With r²SCAN, we obtain for In₂Al₄AsP₃Sb₂ [C2, No. 5] a mean atomic volume of 25 Å³/atom.
Calculations on WAl3 [Pm-3m] with r2SCAN+SOC yield a mean atomic volume of 15 Å³/atom.
With r²SCAN, we obtain for HfTi₂O₆ [C2, No. 5] a mean atomic volume of 13 Å³/atom.
Calculations on ordered Mg₀.₂Hg₀.₄Cd₀.₄S [Imm2, No. 44] with PET-OMAD-S (machine-learned potential) yield a mean atomic volume of 24 Å³/atom.
Calculations on Ra2SO [Imm2] with PET-MAD-S 1.6+D3(BJ) (machine-learned potential) yield a mean atomic volume of 30 Å³/atom.
Calculations on Hg₂Al [P6₃mc, No. 186] with PBEsol yield a mean atomic volume of 22 Å³/atom.
With PET-MAD-S 1.6 (machine-learned potential), we obtain for wolframite-type GaNbO₄ a mean atomic volume of 11 Å³/atom. In the lab, GaNbO4 (C2) shows a volume of 12.59 Å³/atom (diffraction).
With HSE06+D3(BJ), we obtain for ordered HfSnSe₁.₅S₂.₅ [Cm, No. 8] a mean atomic volume of 23 Å³/atom.
Calculations on As₃AlN₃Sb [Cm, No. 8] with HSE06 yield a mean atomic volume of 16 Å³/atom.
Calculations on Cu₃N [Pm-3m, No. 221] with PBEsol+U yield a mean atomic volume of 14 Å³/atom. In the lab, Cu3N (Pm-3m) shows a volume of 13.87 Å³/atom (diffraction).
With TM, we obtain for LaPd₂In [R-3m, No. 166] a mean atomic volume of 22 Å³/atom. Measurements on LaPd2In (P63/mmc) find a volume of 21.84 Å³/atom (293 K, diffraction).
Calculations on YScAs₂O₈ [I-4m2, No. 119] with PBEsol yield a mean atomic volume of 12 Å³/atom.